At the GGA-PBEsol level, In5N2As2Sb (Cm) (remark: without LO-TO splitting) shows a highest phonon wavenumber at q = 0 (without LO–TO splitting) of 490 cm-1.
According to PBEsol+SOC, a nanosheet of CoC4N2H4Cl2 has a largest local magnetic moment (spin contribution) of 2.504 Bohr magnetons and a maximum on-site orbital magnetic moment (absolute value) of 0.345 Bohr magnetons.
According to GGA-PBEsol, CaAuAs (P-6m2, #187) (remark: without LO-TO splitting) has a highest phonon wavenumber at q = 0 (without LO–TO splitting) of 194 cm-1.
According to HSE, the (001) facet of TiTa (P4/nmm, #129) (12.9 Å slab) (remark: doubtful: it includes the strain energy of another functional's geometry) has a surface energy per unit area of 1.51 J m⁻².
According to WC, a neutral Y vacancy in Y2AgSn (P4/mmm) (32-atom cell, from the pure elements) (remark: doubtful: it includes the strain energy of another functional's geometry) has a ΔEf of 2.02 eV.
At the MACE-MPA-0 (machine-learned potential) level, Sc2Ta3C4 (C2/m, #12) (remark: without LO-TO splitting) shows a highest phonon wavenumber at q = 0 (without LO–TO splitting) of 648 cm-1.
At the HSE level, Sn substituting for Tl in TlPO4 (Cmcm) (1 in 6) shows a calculated largest energy gap near the Fermi level of 2.292 eV and a calculated electronic gap between occupied and empty levels of 0.000 eV.
According to GGA-PBEsol, F-site Cl (site 1 of 2) in In2TiF6 (C2/m, #12) (on 1 of 18 sublattice sites) has an energy of substitution of 2.22 eV.
At the r²SCAN level, W2Ni5Pt (C2) (middle pair) shows a minimum distance between the two platinum atoms of 3.017 Å.
At the r²SCAN level, a neutral Sn vacancy in Al2SnO5 (Cmcm, #63) (48 atoms per supercell) shows a calculated electronic gap between occupied and empty levels of 0.558 eV.
According to TPSSh, Ba4Sr4SiGe3 (P-43m, #215) (remark: doubtful: it includes the strain energy of another functional's geometry) has a mixing energy relative to BaSrSi and BaSrGe in the F-43m structure of -0.081 meV/atom.
According to r²SCAN, a neutral Ru vacancy (next to 3 Mo, 8 Ru and 1 W) in WMo3Ru12 (P-6m2) (48-atom cell, from the pure elements) has a ΔEf of 2.74 eV.
At the r²SCAN level, neutral Li on the Pt site in Li2PtAl (F-43m, #216) (64 atoms per supercell) shows a N(E) within ~0.4 eV of EF of 0.329 states/eV per atom.
At the HSE level, In2Al2BAs5 (R3m, #160) shows a calculated electronic gap between occupied and empty levels of 0.018 eV.
At the r²SCAN level, TmSb (Fm-3m) shows a net magnetization of 0.85 μ_B/atom.
At the r²SCAN level, Ti-site Hf in ε-dititanium nitride (6.25% Hf doping) shows a N(E) within ~0.4 eV of EF of 0.468 states/eV per atom.
According to r²SCAN, As substituting for N (next to 4 Ga) in Ga4AlN5 (Imm2) (1 in 25) has a unit-cell parameter a of 3.194 Å, a unit-cell parameter b of 15.98 Å, a c-axis lattice parameter of 4.513 Å, an average bond length at the dopant site (4 nearest neighbors) of 2.261 Å and a relative change in mean atomic volume of 3.039 %.
At the GGA-PBEsol level, V2AgO6 (P-1) (remark: without LO-TO splitting) shows a highest phonon wavenumber at q = 0 (without LO–TO splitting) of 919 cm-1.
According to MACE-MPA-0 (machine-learned potential), Sn-site W (5-fold site) in ZrSnS3Se (P1, #1) (on 1 of 4 sublattice sites) (remark: doubtful: it includes the strain energy of another functional's geometry) has an energy of substitution of -0.05 eV.
At the r²SCAN level, ZrTiSn (P-62m, #189) shows an E_f of -0.51 eV atom⁻¹.
According to HSE, Ta-site Pd in M-type yttrium tantalate (on 1 of 4 sublattice sites) has a calculated largest energy gap near the Fermi level of 1.655 eV, a calculated electronic gap between occupied and empty levels of 1.163 eV, a total magnetization of the cell of 1 Bohr magnetons and a largest local magnetic moment (spin contribution) of 0.298 Bohr magnetons. As measured, undoped YTaO4 (C2/c) has a band gap of 5.0 eV (transmittance).
At the HSE level, N-site C (site 8 of 8) in W3Mo3Cr2N8 (P3m1, #156) (4.17% C doping) shows a N(E) within ~0.4 eV of EF of 0.313 states/eV per atom.
At the r²SCAN level, Si-site P (site 1 of 2) in keatite (silicon dioxide) (on 1 of 12 sublattice sites) shows a unit-cell parameter a of 7.484 Å and an average bond length at the dopant site (4 nearest neighbors) of 1.532 Å.
At the mBEEF level, a (110) thin film of Ir2CoZn (ca. 8 Å thick) shows a workfunction of 5.17 eV.